With DFT-PBEsol, we obtain for orthorhombic CGeSi<sub>3</sub> in Imm2, no. 44 a calculated electronic band gap of 0.00 eV.
Calculations on In7N3Sb2As2 in P1 with DFT-PBEsol yield a reflectance (589 nm) of 38.21 %, an index of refraction at 589 nm of 3.527, an extinction coefficient at 589 nm of 1.529, an index of refraction at 193 nm of 1.352 and an extinction coefficient at 193 nm of 2.132.
With hybrid DFT (HSE06), we obtain for monoclinic IrSi in P2<sub>1</sub>/c, no. 14 (-2.4% biaxial strain in the (001) plane) a strain energy of 20.91 meV atom⁻¹ and an average in-plane stress (σ<sub>xx</sub> + σ<sub>yy</sub>)/2 (tensile > 0) of -10.38 GPa.
With SevenNet-0 (machine-learned potential), we obtain for FePt4PdSb in P4/mmm an enthalpy of formation of -0.20 eV per atom.
With LAK, we obtain for orthorhombic TiVGe<sub>2</sub> in Pmm2, no. 25 (-3% biaxial strain in the (100) plane) a density of states within about 0.2 eV of the Fermi energy of 0.672 states/eV per atom and a ⟨v<sub>F</sub>⟩ of 3.608 10⁵ m/s.
With TPSS, we obtain for defect chalcopyrite MnGa<sub>2</sub>Se<sub>4</sub> (+1% uniaxial strain along [001]) a volume of 25.5 Å³ per atom. Experiment gives unstrained MnGa2Se4 (I-4) a volume of 24.76 Å³/atom (diffraction).
Calculations on monoclinic C<sub>22</sub>H<sub>14</sub>N<sub>2</sub>O<sub>2</sub>S in C2/c, no. 15 (+1.6% biaxial strain in the (100) plane) with HSE06+D3(BJ) (remark: doubtful) yield a CBM effective mass of 3.91 m_e.
Calculations on rhombohedral Cs<sub>2</sub>Rb<sub>2</sub>KCuBi<sub>2</sub> in R-3m, no. 166 with M06-HF yield a calculated electronic band gap of 4.73 eV.
With hybrid DFT (HSE06), we obtain for CrAu2 in Pnma (at 12 GPa) a total magnetic moment per atom of 0.00 μB/atom.
With r²SCAN+D3(BJ), we obtain for rhombohedral C<sub>3</sub>I<sub>3</sub>N<sub>3</sub> in R-3c, no. 167 a volume of 22.1 Å³ per atom.
Calculations on tetragonal Cd<sub>2</sub>GeTe<sub>4</sub> in I-42m, no. 121 with DFT (r2SCAN) yield a C33 of 32.42 GPa, a C44 of 18.60 GPa, a ν<sub>H</sub> of 0.295, a polycrystalline longitudinal elastic wave velocity v<sub>l</sub> of 2.742 km/s, an aggregate shear-wave velocity V<sub>S</sub> of 1.478 km/s and an elastic Debye temperature θ<sub>D</sub> of 149.4 K.
With DFT (r2SCAN), we obtain for beta-HgS (-3.6% uniaxial strain along [111]) a strain energy of 6.307 meV atom⁻¹ and a uniaxial stress (tension positive) of -2.071 GPa.